With CHGNet 0.3.0 (machine-learned potential), we obtain for a two-dimensional structure of Ge2SSe (remark: doubtful: it relaxed to a cell whose proportions differ from the given one's by over 8%; without LO-TO splitting) a maximum zone-center phonon frequency (no LO-TO splitting) of 234 1/cm.
With r2SCAN, we obtain for CsCl-type RuSi (space group Pm-3m, #221) (on the lattice of RuAl) (remark: without LO-TO splitting) a maximum zone-center phonon frequency (no LO-TO splitting) of 173 1/cm.
With PBE, we obtain for WCo3 (space group Pm-3m, #221) (remark: without LO-TO splitting) a maximum zone-center phonon frequency (no LO-TO splitting) of 253 1/cm.
Calculations on BiSbSeTe2 (space group Cm) with PET-MAD-S 1.6+D3(BJ) (machine-learned potential) (remark: without LO-TO splitting) yield a maximum zone-center phonon frequency (no LO-TO splitting) of 191 1/cm.
Calculations on CdZnSeTe (space group P3m1, #156) (-1% biaxial strain in the (0001) plane) with PBEsol (remark: without LO-TO splitting) yield a maximum zone-center phonon frequency (no LO-TO splitting) of 186 1/cm.
Calculations on Al4TeSeS2 (space group P3m1, #156) with LDA (remark: without LO-TO splitting) yield a maximum zone-center phonon frequency (no LO-TO splitting) of 469 1/cm.
Calculations on Li2TlAl (space group Fm-3m, #225) with vdW-DF2 (remark: without LO-TO splitting) yield a maximum zone-center phonon frequency (no LO-TO splitting) of 265 1/cm.
With PBE+D3(BJ), we obtain for In4Se3S (space group Pm, #6) (remark: without LO-TO splitting) a maximum zone-center phonon frequency (no LO-TO splitting) of 270 1/cm.
Calculations on tetragonal PbTiO3 (space group P4mm, #99) (+3.6% biaxial strain in the (100) plane) with PBEsol (remark: without LO-TO splitting) yield a maximum zone-center phonon frequency (no LO-TO splitting) of 704 1/cm. In experiments on unstrained PbTiO3 (tetragonal, P4mm), the highest zone-centre phonon is 794 cm⁻¹ (single crystal, A1(LO3) mode, Raman).
With PBEsol, we obtain for IrCu (space group P-6m2, #187) (+1.5% biaxial strain in the (0001) plane) (remark: without LO-TO splitting) a maximum zone-center phonon frequency (no LO-TO splitting) of 250 1/cm.
With MACE-MPA-0 (machine-learned potential), we obtain for CSi2N4 (space group P21/m, #11) (+2% uniaxial strain along [010], other dimensions held) (remark: without LO-TO splitting) a maximum zone-center phonon frequency (no LO-TO splitting) of 939 1/cm.
Calculations on ZrO2 (space group P42/nmc, #137) (+3% uniaxial strain along [110]) with PBEsol (remark: without LO-TO splitting) yield a maximum zone-center phonon frequency (no LO-TO splitting) of 632 1/cm. Experiment gives unstrained ZrO2 (tetragonal, P42/nmc) a highest zone-centre phonon of 648 cm⁻¹ (powder, Raman spectroscopy).